Computed values

Cr2Sr3O8 (C2), neutral Sr monovacancy (8-fold site), periodic cell with 26 atoms / r²SCAN / computed widest gap near the Fermi level 2.219 eV / computed gap between filled and empty levels 0.305 eV
YCuF6 (R-3), Zn substituting for Cu, 1 in 4 / HISS (remark: doubtful: it relaxed to a cell whose proportions differ from the given one's by over 8%) / computed widest gap near the Fermi level 5.087 eV / computed gap between filled and empty levels 0.000 eV / net spin moment of the cell 7 μB / largest spin moment on one atom 1.414 μB
HfLi2Cs2Se4 (C222) / TM / computed widest gap near the Fermi level 2.712 eV / computed gap between filled and empty levels 2.712 eV
YAP (AlYO3), substitutional W on the Al site, on 1 of 8 sublattice sites / HISS (remark: doubtful) / computed widest gap near the Fermi level 3.644 eV
Al7P6As (Imm2), neutral Al-on-P antisite (site 2 of 3), 28-atom cell / HSE06 (remark: doubtful: the moment doesn't fit the electron count, so bands are partly filled on this k-mesh) / computed widest gap near the Fermi level 0.209 eV / computed gap between filled and empty levels 0.000 eV / net spin moment of the cell 1 μB / largest spin moment on one atom 0.090 μB
Hg4Cd3MgTe8 (Pm) / r²SCAN / computed widest gap near the Fermi level 0.454 eV / computed gap between filled and empty levels 0.454 eV
CdZn3O4 (Pmn21), Mg substituting for Cd, 1 in 4 / HSE06 / computed widest gap near the Fermi level 2.237 eV / computed gap between filled and empty levels 2.237 eV; vs measured: CdZn3O4 (alloy, P63mc): band gap 2.46 eV (film, near-band-edge luminescence)
Zn2Cd2Se3Te (Pm), neutral Cd-on-Te antisite (next to 1 Cd and 3 Zn), periodic cell with 32 atoms / r²SCAN+D4 / computed widest gap near the Fermi level 0.269 eV / computed gap between filled and empty levels 0.269 eV